Calculated properties

Calculations on cubic PbNiLuLi in F-43m, cubic with hybrid DFT (HSE06) yield a calculated energy band gap of 0.39 eV.

Calculations on tetragonal Zn3CuPt4 in I4/mmm, tetragonal with DFT (PBEsol) yield a volume per atom of 13.8 Å³/atom.

Calculations on 1T-hafnium disulfide in P-3m1, trigonal (uniaxial [0001] strain of -1%) with r²SCAN+D3(BJ) yield a calculated energy band gap of 1.32 eV. Experiment gives unstrained HfS2 (P-3m1) a band gap of 1.96 eV (indirect).

Calculations on orthorhombic SnPbSeTe in Amm2, orthorhombic with rVV10 yield a volume per atom of 31.6 Å³/atom.

Calculations on monoclinic Sn2NbSe2S4 in C2/m, monoclinic ((001) plane strained biaxially by -1.5%) with TM yield a density of electronic states g(E) within roughly 0.2 eV on either side of the Fermi level of 0.245 states/eV per atom.

Calculations on CsKMoOF5 in Imm2 with HSEsol yield a maximum spin magnetic moment on a single atom of 0.899 μB.

With DFT (r2SCAN), we obtain for orthorhombic Sc7Ge2Te2 in Imm2, orthorhombic (uniaxial [001] strain of -0.75%) a volume per atom of 22.4 Å³/atom.

Calculations on SrAg2SnS3Se in P21 with hybrid DFT (HSE06) (remark: doubtful: it includes the strain energy of another functional's geometry) yield a configurational energy (P1 ordering taken as zero) of -0.712 meV per atom.

Calculations on rhombohedral SrCs2S2O8 in R-3m, rhombohedral with hybrid DFT (HSE06) yield a formation energy per atom of -2.16 eV/atom.

Calculations on trigonal Sn2AuCo in P-3m1, trigonal with PET-OMat-S (machine-learned potential) yield a Hill shear modulus of 37.26 GPa, a Young's modulus (Voigt–Reuss–Hill average) of 98.75 GPa, an elastic stiffness constant C11 of 132.2 GPa, an elastic stiffness constant C12 of 76.50 GPa, an elastic stiffness constant C13 of 65.13 GPa and an elastic stiffness constant C33 of 172.4 GPa.

Calculations on monoclinic Nb2La5O12 in C2/m, monoclinic with hybrid DFT (HSE06) (remark: doubtful: it includes the strain energy of another functional's geometry) yield a formation energy per atom of -3.43 eV/atom.

With DFT (r2SCAN), we obtain for monoclinic V2OF5 in C2, monoclinic ((001) plane strained biaxially by -1.2%) (remark: doubtful: the cells may be in different spin or electronic states, so their differences needn't come from the stated change) a distance from fluorine to the closest atom in its first coordination shell of 1.921 Å, a maximum first-shell bond length around fluorine of 1.969 Å and an out-of-plane strain ε⊥ for the (001) orientation of 0.725 %.

With DFT (PBEsol), we obtain for Chevrel-phase Mo3Te4 (+1.6% equibiaxial strain in (11-20), other strain components zero) a calculated energy band gap of 0.00 eV. Experimentally, unstrained Mo3Te4 (hR15, R-3) has a band gap of 0 eV (a metal, no gap).

With HSE12s+SOC, we obtain for orthorhombic Ru2Hf2SiGe3 in Amm2, orthorhombic (cell parameters taken from Hf2Ni2SiGe3) a density of electronic states g(E) within roughly 0.2 eV on either side of the Fermi level of 0.421 states/eV per atom.

With DFT (PBEsol), we obtain for tetragonal BiPd9Fe2 in I4/mmm, tetragonal (ordered I4/mmm structure with 56% unlike-atom pairs) a volume per atom of 15.0 Å³/atom.

Calculations on rhombohedral In2Zn2S5 in R3m, rhombohedral ((11-20) plane strained biaxially by -0.75%) with SevenNet-l3i5+D3(BJ) (machine-learned potential) yield a volume per atom of 21.9 Å³/atom. Experiment gives unstrained In2Zn2S5 (R3m) a volume of 22.00 Å³/atom (diffraction).